Task: estimate the SOGGA11 result for Ga5Al3N7P (P3m1, trigonal).
Answer: formation energy -0.55 eV per atom

Task: estimate the rev-vdW-DF2 result for a sheet of Hf3Ti2S2Se8 (C2/m) (1 layer) (remark: doubtful: it includes the strain energy of another functional's geometry).
Answer: formation energy -1.29 eV per atom

Q: What does GGA-PBEsol give for Rb2VF2Br4 (I4/mmm, tetragonal)?
A: The formation energy is -1.92 eV per atom.

Task: estimate the LDA result for PbGe3 (I-42d, tetragonal) (remark: doubtful: it includes the strain energy of another functional's geometry).
Answer: formation energy 0.15 eV per atom

Q: What does rMS-RPBEl give for Cu2Ge (P4/nmm, tetragonal) (remark: doubtful: it includes the strain energy of another functional's geometry)?
A: The formation energy is 0.01 eV per atom.

Task: estimate the SevenNet-l3i5 (machine-learned potential) result for CoNiGe2 (Pmn2_1, orthorhombic).
Answer: formation energy -0.28 eV per atom

Q: What does PET-OMAD-S (machine-learned potential) give for InGaAl4As6 (Cm, monoclinic)?
A: The formation energy is -0.36 eV per atom.

Q: What does vdW-DF-C09 give for BaCoTaO5 (C2/c, monoclinic) (remark: doubtful: it includes the strain energy of another functional's geometry)?
A: The formation energy is -2.55 eV per atom.

Task: estimate the GGA-PBEsol result for SrRh2Ga2 (P4/nmm, tetragonal).
Answer: formation energy -0.65 eV per atom

Q: What does r²SCAN give for In3Ga2P2As3 (Cm)?
A: The formation energy is -0.40 eV per atom.

Task: estimate the GGA-PBEsol result for Ni2Cu4SnSb7 (Pm, monoclinic).
Answer: formation energy -0.02 eV per atom

Q: What does HSE06+D3(BJ) give for a two-dimensional structure of TaPdTe2 (P2_1/c, monoclinic) (layer count 1) (remark: doubtful: it includes the strain energy of another functional's geometry)?
A: The formation energy is -0.26 eV per atom.

Q: What does LDA give for MgSnO2 (Pmm2, orthorhombic)?
A: The formation energy is -2.12 eV per atom.

Q: What does rev-vdW-DF2 give for Te4O4Se3S (Cm) (remark: doubtful: it relaxed to a cell whose proportions differ from the given one's by over 8%)?
A: The formation energy is -0.53 eV per atom.

Task: estimate the r²SCAN result for W3Ga (Pm-3n).
Answer: formation energy 0.05 eV per atom

Q: What does GGA-PBEsol give for Mg2PtS4 (Imma)?
A: The formation energy is -0.90 eV per atom.

Task: estimate the PET-OMAD-S (machine-learned potential) result for SrSn2Te3 (C2/m, monoclinic).
Answer: formation energy -0.74 eV per atom

Q: What does HSE06 give for CaCu3Ge4O12 (Im-3)?
A: The formation energy is -1.55 eV per atom.

Experiment gives ZrS3 (P21/m) a formation enthalpy of -619.8 kJ/mol (powder, assessed value from Chemical Thermodynamics of Zirconium).
Q: What does HSE06+D3(BJ) give for ZrS3 (P21/m) (remark: doubtful: it includes the strain energy of another functional's geometry)?
A: The formation energy is -1.54 eV per atom.

Q: What does LDA give for ScSe (P63/mmc)?
A: The formation energy is -1.78 eV per atom.

Q: What does MACE-MPA-0 (machine-learned potential) give for La2Rh2Au (Cmmm)?
A: The formation energy is -0.78 eV per atom.

Q: What does HSE06 give for HfCoNiGa (F-43m, cubic) (remark: doubtful: it includes the strain energy of another functional's geometry)?
A: The formation energy is -0.65 eV per atom.

Q: What does GGA-PBEsol give for CsMgInAs2 (C2/m)?
A: The formation energy is -0.50 eV per atom.

Task: estimate the MACE-MPA-0+D3(BJ) (machine-learned potential) result for Ag2TlAlS4 (I-4, tetragonal).
Answer: formation energy -0.50 eV per atom

Task: estimate the PET-OMat-S (machine-learned potential) result for NbFeP (Pnma, orthorhombic).
Answer: formation energy -0.86 eV per atom

Task: estimate the HSE06 result for Tl2HgSe2 (Pbam, orthorhombic).
Answer: formation energy -0.34 eV per atom

Task: estimate the MS-B86bl result for Sr3Al3SiGeNbO14 (P3, trigonal) (remark: doubtful: the cell isn't fully relaxed).
Answer: formation energy -2.79 eV per atom

Q: What does rVV10 give for HgPtCl6 (C2/m, monoclinic)?
A: The formation energy is -0.65 eV per atom.

Q: What does r²SCAN give for Cs2AlH3F2 (Amm2)?
A: The formation energy is -1.59 eV per atom.

Q: What does HSE06 give for Mg2Pd5Al (Pbam, orthorhombic) (remark: doubtful: it includes the strain energy of another functional's geometry)?
A: The formation energy is -0.93 eV per atom.

Q: What does PET-OMAD-S (machine-learned potential) give for GaSi2GeC3N (Pm, monoclinic)?
A: The formation energy is -0.21 eV per atom.

Task: estimate the GGA-PBEsol result for Zr2TiSnO8 (C222, orthorhombic).
Answer: formation energy -2.95 eV per atom